Calculated properties

* CdFeOCl3 (P2/m), transition: Néel: r2SCAN linear response paramagnetic Curie temperature θ_p from linear-response theory -1572 K, energy width of the spin-wave dispersion from a linear-response (LR) calculation 185 meV, magnon velocity from linear response 84.5 km s⁻¹
* NaSrSb (P-62m): PBE total magnetic moment per atom 0.00 μB per atom
* CeTa2B6 (Immm): PBE total magnetic moment per atom 0.00 μB per atom
* Be(BF4)F (Pnma): DD-r2SCANH computed VBM–CBM gap 15.88 eV
* MgCoH3 (Pm-3m), double counting: following, kelvin: 1200: PBEsol+DMFT at 1200 K, paramagnetic band gap of the paramagnetic state from DMFT 0.0 eV, m*/m_band (DMFT) 1.4, linear specific-heat coefficient γ (DMFT, per f.u.) 3.0 mJ/(mol K²), max. long-lived local moment m_z (DMFT, PM phase) 0.3 Bohr magnetons, maximum root-mean-square z component of the instantaneous local moment in DMFT 1.21 Bohr magnetons
* Na2AgBi (Cmcm): r2SCAN+rVV10 ΔE_f -0.34 eV atom⁻¹
* Sr2CuTiO5 (P4/mmm): constrained RPA (on PBEsol's bands without spin) partially screened Coulomb interaction U of the frontier d bands (cRPA) 2.8 eV, U_cRPA/W for the frontier d states 2.29, ratio of the intersite electron-transfer energy cost to the hopping-induced orbital broadening 2.61
* ordered Hg0.5Cd0.5O (Cm): r²SCAN ΔE_f -0.84 eV atom⁻¹
* TlAgSe (F-43m): r2SCAN+rVV10 ΔE_f -0.16 eV atom⁻¹; vs experiment: TlAgSe (Pnma): formation enthalpy -74.3 kJ/mol (298 K, EMF)
* KPdCrF6 (Imma): r2SCAN+U average volume per atom 15.4 Å^3/atom
* TbAsS (Pnma): PBE average volume per atom 21.1 Å^3/atom
* CuAu-I-type MnNi: PBE ΔE_f -0.15 eV atom⁻¹
* TlCl2 (R3m): r2SCAN+rVV10 total magnetic moment per atom 0.00 μB per atom
* ordered LiMg0.8Hg0.2 (P2/m): r²SCAN average volume per atom 19.8 Å^3/atom
* lithium tungstate (Fddd): PBE crystal density 3.86 g/cm^3, energy relative to the most stable decomposition products 2 meV/atom, E_coh 5.71 eV atom⁻¹
* K8Ni2Mo3O16 (C2): r2SCAN+U ΔE_f -1.89 eV atom⁻¹
* KGe3AsS5 (P1): HSE06 computed direct gap E_g^dir 2.46 eV
* rhombohedral sodium azide: PBE average volume per atom 15.3 Å^3/atom
* Zn2CoO4 (Imma): PBE total magnetic moment per atom 0.00 μB per atom
* Tm2In (P63/mmc): r²SCAN crystal density 9.39 g/cm^3, energy relative to the most stable decomposition products -7 meV/atom, DOS at E_F 0.99 per eV per atom
* ordered Ta1.5Nb0.5O3 (R-3): r²SCAN crystal density 8.95 g/cm^3, E_coh 7.29 eV atom⁻¹
* CuFeF6 (Pn-3): r2SCAN+U total magnetic moment per atom 0.38 μB per atom
* Sc2ZnAl3 (P63/mmc): r²SCAN total magnetic moment per atom 0.10 μB per atom
* MnTcO3 (R32): r2SCAN+U crystal density 5.88 g/cm^3
* magnesium cyanamide (R-3m): r2SCAN, on the structure from r2SCAN, of the electrons alone r2SCAN refractive index 1.792, optical birefringence from the r2SCAN functional 0.506
* Mn3B10 (P2/m): r²SCAN average volume per atom 7.3 Å^3/atom
* TaRuB (Pmma): r²SCAN ΔE_f -0.67 eV atom⁻¹
* Rb2LiCoF6 (Fm-3m): HSE06 computed direct gap E_g^dir 4.14 eV
* manganese selenite (C2/m): r2SCAN+U average volume per atom 15.2 Å^3/atom; vs experiment: MnSeO3 (P21/c): volume 14.35 Å³/atom (293 K, diffraction)
* TaW (Pnma): PBE total magnetic moment per atom 0.00 μB per atom
* stannite copper manganese tin selenide: r²SCAN maximum magnetic moment on an individual atom 4.26 Bohr magnetons, μ_0M 0.00 T, energy of the lowest non-ferromagnetic order relative to the ferromagnetic state -13 meV per magnetic atom
* Pt2GaI7 (I41), compare: mixture: PBEsol against the same mixture E(compound) − E(competing-phase mixture) in PBEsol 80 meV/atom